Calculated properties

Compound	Symmetry	Case	measured	Theory	Remark	Result
orthorhombic Tl3Lu2AlCl18	P2_12_12	-	-	DFT (r2SCAN)	-	average volume per atom 30.8 Å3/atom
trigonal Cs6In5AlF18	P-3m1	-	-	r2SCAN+rVV10	-	average volume per atom 19.4 Å3/atom
triclinic AuZn16Sn8Si8P31	P1	-	-	DFT (r2SCAN)	-	volumetric mass density 4.21 g cm⁻³; energy above the lowest-energy combination of other phases 33 meV per atom; E_coh 3.36 eV/atom
orthorhombic BeGaAlO4	Pnma	-	-	DFT (PBEsol)	-	bulk modulus 216 GPa
tetragonal AcOCl	P4/nmm	-	-	DFT (r2SCAN)	-	calculated energy band gap 4.84 eV
monoclinic LiRuO2	C2/m	-	-	DFT (r2SCAN)	-	calculated energy band gap 0.57 eV
CsSc2NbS4	P2/c	-	-	r2SCAN+rVV10	-	maximum local magnetic moment 1.01 Bohr magnetons; magnetization 0.00 T; spin polarization ratio at the Fermi energy (absolute value) 0.00 %; magnetic energy difference ΔE = E_other − EFM (lowest-energy other order) -141 meV per magnetic atom
tetragonal Li10Mg4O9	P4_2/nmc	-	-	hybrid DFT (HSE06)	-	calculated Eg^dir 5.63 eV; volumetric mass density 2.37 g cm⁻³; energy above the lowest-energy combination of other phases 37 meV per atom
orthorhombic Ti7Ta2O7N2(001) slab	Amm2	-	-	DFT (r2SCAN)	-	surface energy σ 2.04 J/m^2
Y2AlO4I	Pbcm	-	-	r2SCAN+rVV10	-	volumetric mass density 5.57 g cm⁻³; energy above the lowest-energy combination of other phases 141 meV per atom; E_coh 6.48 eV/atom
orthorhombic In	Pmmm	-	In (I4/mmm): volume = 26.02 Å³/atom (diffraction)	r2SCAN+rVV10	-	average volume per atom 26.3 Å3/atom
Ge3Si	P3m1	(01-12) surface	-	DFT (r2SCAN)	may be polar	surface energy σ 1.29 J/m^2